Calculated properties

crystal; symmetry; case; theory; calculated band gap [eV]; expt.
Be2Zn2STe3; P-4m2; -; WC; 1.26; -
Ruddlesden-Popper Sr2TiO4; I4/mmm; -; LAK; 2.60; band gap 3.46 eV (K2MgF4-type layered perovskite, powder, diffuse reflectance spectroscopy)
CaLaRhPd; C2; -; BEEF-vdW; 0.00; -
Na4BaP2; R-3m; -; HSE06 hybrid DFT; 1.57; -
MgBiSbF12; P1; (001) biaxial strain, ε = +3%; HSE06+D3(BJ); 5.26; -
Hf2Zr8CuAu; I4/mmm; -; WC; 0.00; -
SiGe; P63mc; ε_biax = +1% in the (10-10) plane, all other strains zero; HSE06 hybrid DFT; 0.97; Si0.5Ge0.5 (alloy, amorphous): optical gap 1.45 eV (film, hydrogenated a-Si,Ge:H, about 50 at.% Ge, glow discharge, Tauc plot)
LaIn2; Imma; -; HSE03; 0.00; -
Zn5Se2Te3; I-4m2; -; AM05; 0.96; -
Ca2Pt2Ga; C2/m; -; HISS; 0.00; -
Mg2Pt4Pd2B; I4/mmm; -; r2SCAN meta-GGA; 0.00; -
HgCd3STe3; R3m; -; HISS; 0.95; -
ZrSi3CGe3; Pmm2; -; mBEEF; 0.00; -
Mg4Cu2SnGe; P-6m2; -; HSE06 hybrid DFT; 0.00; -
Zr8CuRuRh2; I4/mmm; -; HSE06 hybrid DFT; 0.00; -
Ti4AlSn; C2/m; -; WC; 0.00; -